Compound, Symmetry, System, Theory, Remark, Highest zone-center phonon [cm⁻¹], expt.
monoclinic Zn2CdBeSe4, "Cm, no. 8", -, r2SCAN meta-GGA, without LO-TO splitting, 487, -
monoclinic PtPd3Ge4, "Pm, no. 6", -, r2SCAN meta-GGA, without LO-TO splitting, 240, -
rhombohedral Sn2CdPb2S5, "R-3m, no. 166", -, DFT (PBEsol), without LO-TO splitting, 239, -
tetragonal SnTi2, "I4/mmm, no. 139", -, rev-vdW-DF2, without LO-TO splitting, 253, -
tetragonal ZrO2, -, uniaxially strained by +1% along [001], DFT (PBEsol), without LO-TO splitting, 636, "unstrained ZrO2 (tetragonal, P42/nmc): highest zone-centre phonon 648 cm⁻¹ (powder, Raman spectroscopy)"
trigonal Ag2NaLiSe2, "P-3m1, no. 164", -, PET-OMAD-S (machine-learned potential), without LO-TO splitting, 269, -
triclinic MgSb4O8, "P-1, no. 2", in the MgBi4O8 lattice, MACE-MPA-0 (machine-learned potential), without LO-TO splitting, 604, -
Hf3TiIr4, Imm2, -, DFT (PBEsol), without LO-TO splitting, 240, -
orthorhombic GaZn2AgBa, "Imm2, no. 44", under 2 GPa, MACE-MPA-0 (machine-learned potential), without LO-TO splitting, 156, -
trigonal YCdRbF6, "P312, no. 149", -, r2SCAN meta-GGA, without LO-TO splitting, 449, -
orthorhombic Pt2Zr, "Immm, no. 71", -, r2SCAN meta-GGA, without LO-TO splitting, 163, -
zinc-blende MgSe, -, -, r2SCAN meta-GGA, without LO-TO splitting, 273, -
monoclinic CdAg2GeSe3Te, "Cm, no. 8", "(010) in-plane biaxial strain of +1.6%, no out-of-plane cell relaxation", PET-OMat-S (machine-learned potential), without LO-TO splitting, 232, -
tetragonal PbHfO4, "P-421m, no. 113", -, r2SCAN meta-GGA, without LO-TO splitting, 748, -
orthorhombic Y3MgN, "Pmmm, no. 47", -, HSE06 hybrid DFT, without LO-TO splitting, 367, -
hexagonal Cu4PtCa, "P-6m2, no. 187", -, PET-OMAD-S (machine-learned potential), without LO-TO splitting, 262, -